- PtPdSi (space group F-43m, no. 216): SevenNet-l3i5 (machine-learned potential) volume per atom 16 Å3/atom
- Th2In (space group I4/mcm, no. 140): r2SCAN volume per atom 31 Å3/atom
- As2SeTe2 (space group C2/m, no. 12): PET-OMAD-S (machine-learned potential) (remark: doubtful: it includes the strain energy of another functional's geometry) ΔH_f 0.0 eV/atom
- HfSnS4 (space group P3m1, no. 156): PET-OMAD-S+D3(BJ) (machine-learned potential) volume per atom 21 Å3/atom
- SnSiGe2 (space group P3m1): PET-MAD-S 1.6 (machine-learned potential) volume per atom 25 Å3/atom
- B2 HfRu (space group Pm-3m): PBEsol lattice parameter a 3.206 Å, theoretical density 14.08 g/cm³, average nearest-neighbor distance 2.777 Å; vs expt.: a = 3.225 Å (diffraction)
- titania (space group Pnma, no. 62): PBEsol (remark: doubtful) directionally averaged hole effective mass (harmonic mean) 2.977 m_e; vs expt.: TiO2 (anatase, I41/amd): hole mass 0.8 m_e (298 K)
- YLu2F9 (space group P-3m1): PBEsol theoretical density 6.053 g/cm³
- K2NiF4-type potassium tetrafluorocobaltate(II) (space group I4/mmm, no. 139): PBEsol maximum site-projected spin moment 2.560 μ_B
- NaTl2NiF6 (space group Fm-3m): PBE+U maximum site-projected spin moment 1.890 μ_B
- Sc3Al2N5 (space group R-3m, no. 166), biaxial ε_∥ = -3%, (0001) plane: PBE energy relative to the unstrained structure 32.72 meV per atom, mean in-plane stress (negative in compression) -17.59 GPa
- Ti2W5 (space group Fmmm, no. 69), uniaxially strained by +2% along [100]: PBEsol volume per atom 16 Å3/atom
- 4H-zinc sulphide (space group P63mc, no. 186): PBE ΔH_f -0.8 eV/atom; vs expt.: ZnS (sphalerite, F-43m): formation enthalpy -202.9 kJ/mol (298 K)
- ScHfFe4 (space group F-43m, no. 216): PET-OMat-S (machine-learned potential) Hill shear modulus 69.00 GPa, isotropic Young's modulus in the Voigt–Reuss–Hill (VRH) scheme 171.5 GPa, C11 188.8 GPa, C12 72.38 GPa, C44 77.32 GPa
- MgZnO2 (space group P3m1, no. 156), P3m1-ordered, unlike-pair fraction 33%: PBEsol volume per atom 12 Å3/atom
- Ti2TaNbSi8 (space group Cm, no. 8): PET-MAD-S 1.6 (machine-learned potential) ΔH_f -0.5 eV/atom